DFT results

When Fe4CoPd2Ni (I4/mmm, tetragonal) is calculated with r2SCAN, the longitudinal speed of sound in a polycrystal is 5.224 km/s, the transverse speed of sound in a polycrystal is 2.496 km/s and the elastic Debye temperature is 359.4 K.

When LaSb (P4/mmm, tetragonal) (at the lattice parameters of PuSb) is calculated with PBEsol, the density of states within about 0.2 eV of the Fermi level is 0.760 states/eV per atom and the mean Fermi velocity is 3.793 10⁵ m/s.

When Rb2Sn2O3 (R-3m, rhombohedral) (shear strain of +3.6% between the [1-100] and [0001] directions) is calculated with PBEsol, the energy relative to the unstrained cell is 1.162 meV/atom and the shear stress is 0.457 GPa.

When HfSn2S3Se3 (R3, rhombohedral) is calculated with rev-vdW-DF2, the volume is 24.8 Å³/atom.

When Hg2Mg6S7Se (P3m1, trigonal) is calculated with PBEsol, the mean electron mass is 0.18 m_e.

We ran PBEsol on TaNbSn4 (I422) and found that its volume is 21.8 Å³/atom.

We ran PBEsol+SOC on Fe5Pb (P4/mmm, tetragonal) (NM calculation) and found that its density of states within about 0.4 eV of the Fermi level is 2.229 states/eV per atom and its energy relative to the ferromagnetic start is 333.6 meV per Fe atom.

When C12H4Cl4S4 (P21/c) (at 4 GPa) is calculated with DD-RSH-CAM, the calculated smallest direct gap is 4.147 eV.

We ran PBEsol on AgPd5Cd2 (I4/mmm, tetragonal) and found that its density of states within about 0.2 eV of the Fermi level is 0.633 states/eV per atom.

We ran r2SCAN+rVV10 on Ta4TiSSe9 (R3m, rhombohedral) and found that its density of states within about 0.4 eV of the Fermi level is 0.585 states/eV per atom.

When Y2CoPd3 (R-3m, rhombohedral) is calculated with TASK, the net moment is 0.19 μB/atom.

We ran PBEsol on Pb4S3Te (C2/m) (+1.5% uniaxial strain along [100]) (remark: doubtful: the gap is so narrow that the bands may be inverted) and found that its hole mass (harmonic mean over directions) is 0.121 m_e.

We ran PET-OMAD-S (machine-learned potential) on BaRu2BiP (I4mm, tetragonal) and found that its bulk modulus is 66 GPa.

We ran RPA@r2SCAN on KCu3S2 (R-3m) and found that its energy of formation is -0.49 eV/atom.

When TaV5C4 (P4/m, tetragonal) is calculated with SCAN, the calculated band gap is 0.00 eV.

When ScCsMo2O8 (P-3m1, trigonal) is calculated with MACE-MPA-0 (machine-learned potential), the bulk modulus is 23 GPa.

When ZnPbSeTe (P3m1, trigonal) (at the lattice parameters of ZnHgSeTe) is calculated with SCAN, the calculated smallest direct gap is 0.607 eV.

When Np2Te5 (P42/nmc, tetragonal) is calculated with PET-OMat-S (machine-learned potential), the volume is 29.6 Å³/atom.

We ran HSE06 on Ba4PbO5 (I4) and found that its calculated smallest direct gap is 3.805 eV.

We ran HSE06 on YLuIn2Al4 (P4/mmm, tetragonal) and found that its bulk modulus is 72 GPa.

When MgCdZn2O4 (R3m, rhombohedral) (biaxially strained by +2% in the (11-20) plane) is calculated with LDA, the calculated band gap is 0.36 eV.

We ran PBEsol on Cs2SrF4 (I4/mmm, tetragonal) (remark: without LO-TO splitting) and found that its top optical phonon is 361 cm-1.

When Sc4BSb2 (I4/mmm, tetragonal) is calculated with LDA, the density of states within about 0.2 eV of the Fermi level is 0.706 states/eV per atom.

When SmAg2Ge2 (I4/mmm) is calculated with PBEsol, the energy of formation is -0.43 eV/atom.

When fct CoPt (120° spin spiral) is calculated with PBEsol, the net moment is 0.00 μB/atom. In the lab, CoPt (P4/mmm) shows a net moment of 1.2 μB/atom.

When VCoGe (Pnma, orthorhombic) (biaxially strained by -0.8% in the (001) plane) is calculated with r2SCAN, the energy relative to the unstrained cell is 1.795 meV/atom and the mean in-plane stress, positive in tension is -2.688 GPa.

When ZrGe2 (P6222, hexagonal) is calculated with PBEsol, the energy of formation is -0.62 eV/atom.

When Ba2Au3P3 (Immm, orthorhombic) is calculated with PBEsol, the volume is 22.0 Å³/atom.

We ran PBEsol+SOC on CuS2O7 (P-1) (at 3 GPa) and found that its largest spin moment on one atom is 0.668 μB and its largest orbital moment on one atom, in size is 0.084 μB.

We ran PET-OMat-S (machine-learned potential) on MnTiSb2 (P-3m1, trigonal) and found that its energy of formation is -0.24 eV/atom.

When Ni5GaSe2 (I4/mmm, tetragonal) (biaxially strained by -2% in the (001) plane) is calculated with PBEsol+DMFT, the largest lasting moment of a d shell in the paramagnet is 0.084 μB, the largest instantaneous moment of a d shell is 1.024 μB and the mass enhancement of the quasiparticles is 1.397.

We ran r2SCAN+rVV10 on Ta2WVTe8 (P3m1) (+0.8% biaxial strain in the (0001) plane) and found that its strain normal to the (0001) plane is -0.500 %.